First-principles data

[r²SCAN] O3PRb in Cmcm, No. 63: formation energy from the elements = -2.38 eV atom⁻¹; vs measured: O3PRb (P21/c): formation enthalpy -1237 kJ/mol (298.15 K, National Bureau of Standards evaluation of decomposition pressures)
[r²SCAN] La2Mg6Zn3 in P-62m, No. 189: formation energy from the elements = -0.14 eV atom⁻¹
[r²SCAN] GdO4Rb2Y in P-3m1, No. 164: formation energy from the elements = -2.91 eV atom⁻¹
[r²SCAN] AgCrSe2 in P-3m1: formation energy from the elements = -0.56 eV atom⁻¹
[r²SCAN+rVV10] ClHgKO in Pmma, No. 51: formation energy from the elements = -1.28 eV atom⁻¹
[r²SCAN] MgNiRhSb in F-43m, No. 216: formation energy from the elements = -0.34 eV atom⁻¹
[r²SCAN+U] Ac4FeNi3O12 in P-1, No. 2: formation energy from the elements = -2.58 eV atom⁻¹
[r²SCAN] Y4RhAl12 in Im-3m: formation energy from the elements = -0.58 eV atom⁻¹
[r²SCAN] Mg4Sc5 in P63/mcm, No. 193: formation energy from the elements = 0.04 eV atom⁻¹
[r²SCAN] Au2La2Rh in C2/m, No. 12: formation energy from the elements = -0.85 eV atom⁻¹
[r²SCAN] Cu3GaZr2 in Fmmm, No. 69: formation energy from the elements = -0.29 eV atom⁻¹
[r²SCAN] Ir2NbV in P4/mmm, No. 123: formation energy from the elements = -0.61 eV atom⁻¹
[r²SCAN] Cu2F9PbTl3 in C2/m, No. 12: formation energy from the elements = -2.00 eV atom⁻¹
[r²SCAN] Ge4HfLa2Pt3 in P-4m2, No. 115: formation energy from the elements = -1.02 eV atom⁻¹
[r²SCAN] CaO12Rb4U3 in Im-3m, No. 229: formation energy from the elements = -3.05 eV atom⁻¹
[r²SCAN+rVV10] Cl6LiSrTm in P-31c, No. 163: formation energy from the elements = -2.64 eV atom⁻¹